formula; symmetry; system; theory; remark; result; measured
BaPbHf2O6; No. 123; (001) biaxial strain, ε = -0.8%; DFT-PBEsol; -; m_e* 0.64 mₑ; -
YAl2BN4; No. 6; -; PET-OMAD-S (machine-learned potential); -; V/N 11.0 Å3/atom; -
ZrCS; No. 12; (001) biaxial strain, ε = +1%; DFT-PBE; -; V/N 15.3 Å3/atom; -
SnHgSeTe; -; sheet, +1.5% biaxial strain in its plane; DFT-PBE; doubtful; electron affinity 4.55 eV; -
Ni2MnGa; Fm-3m; -; DFT-PBEsol; without LO-TO splitting; highest-frequency Γ mode without LO–TO splitting 260 cm⁻¹; -
alpha-Ti; -; -; DFT (r2SCAN); -; V/N 17.3 Å3/atom; volume 17.64 Å³/atom (diffraction)
TiTa2Nb2Ru5; No. 123; -; PET-MAD-S 1.6 (machine-learned potential); without LO-TO splitting; highest-frequency Γ mode without LO–TO splitting 231 cm⁻¹; -
NbW2ReS8; No. 25; ε_[001] = -0.8%, uniaxial; HSE06@PBE; -; calculated E_g 1.12 eV; -
CoPt2NiGe4; No. 6; ε_[100] = -1.6%, uniaxial; DFT (r2SCAN); -; "d_max from Pt to its first coordination shell 3.048 Å; average transverse strain 0.699 %"; -
RuCoNiSi6; P3m1; -; PET-OMat-S (machine-learned potential); -; V/N 13.8 Å3/atom; -
rocksalt CdS; -; -; DFT (r2SCAN); -; V/N 20.4 Å3/atom; CdS (F-43m): volume 24.81 Å³/atom (diffraction)
HfTiN2; No. 123; ε_[110] = -0.8%, uniaxial; DFT-PBE; -; wavenumber of the lowest-lying optical phonon at the Brillouin zone centre (negative if imaginary) 201.2 cm⁻¹; -
MnCuCd2; No. 123; using the MnCuZn2 cell parameters; DFT-PBE; -; "DOS near E_F (about ±0.2 eV) 0.468 states/eV per atom; spin polarization near the Fermi level -33.52 %; highest spin magnetic moment among all atomic sites 2.662 μ_B"; -
AlB3N4; No. 25; 4.5 GPa; B3PW91; -; calculated E_g 4.04 eV; -
BiPd; No. 36; ε_[100] = +1.5%, uniaxial; DFT-PBE; -; V/N 22.0 Å3/atom; unstrained BiPd (Cmc21): volume 20.90 Å³/atom (diffraction)
anatase-type SnO2; -; -; DFT-PBE; doubtful; "average nearest-neighbor distance 2.087 Å; c 10.38 Å"; -
HfGeO4; No. 65; -; SCAN; -; V/N 10.9 Å3/atom; HfGeO4 (I41/a): volume 10.34 Å³/atom (diffraction)
Sn3GeSSe7; -; nanosheet, isotropic in-plane strain of +2%; DFT-PBEsol; doubtful; electron affinity 5.56 eV; -
Ga3AlP4; No. 8; -; rVV10; -; m_h* (harmonic average over directions) 0.219 mₑ; -
In8SeS4Te3; No. 35; -; DFT-PBEsol; -; V/N 27.1 Å3/atom; -
ZrTiO4; No. 30; -; hybrid DFT (HSE06); -; calculated E_g 4.80 eV; ZrTiO4 (alloy, Pbcn): band gap 3.65 eV (diffuse reflectance at room temperature)
Ta5CrN6; No. 162; -; DFT-PBE; -; E_f -0.84 eV/atom; -
VWSe4; -; nanosheet, isotropic in-plane strain of +4%; r2SCAN+rVV10; doubtful; electron work function 5.68 eV; -
PbGe3; No. 8; using the SnGe3 cell parameters; PBE+SOC; -; DOS near E_F (about ±0.4 eV) 0.146 states/eV per atom; -
Mo4SSe5Te2; Pm; -; PBE+D3(BJ); -; E_f -0.60 eV/atom; -
Sn2ZrTiO6; No. 99; -; RPBE; -; calculated E_g 0.96 eV; -
InGaAl2P4; No. 6; ε_[010] = +0.75%, uniaxial; DFT-PBEsol; -; m_e* 0.27 mₑ; -
TiWMoAl; No. 216; -; DFT-PBE; -; wavenumber of the lowest-lying optical phonon at the Brillouin zone centre (negative if imaginary) 125.6 cm⁻¹; -
TiSn3S7Te; No. 160; (0001) biaxial strain, ε = +0.75%; DFT-PBE; -; "elastic strain energy 0.478 meV atom⁻¹; average of the two in-plane principal stresses (tension taken as positive) 0.478 GPa"; -
GeBi4Te7; No. 164; ε_[11-20] = +3.6%, uniaxial; rev-vdW-DF2; -; average transverse strain -1.161 %; -
Fe2Co3Cu3; No. 115; -; revTPSS; doubtful: it includes the strain energy of another functional's geometry; E_f 0.10 eV/atom; -
WTe2; -; nanosheet, uniaxial strain ε_yy = +0.8%, y in-plane and ⊥ shortest lattice vector; DFT-PBEsol; -; electron affinity 3.59 eV; -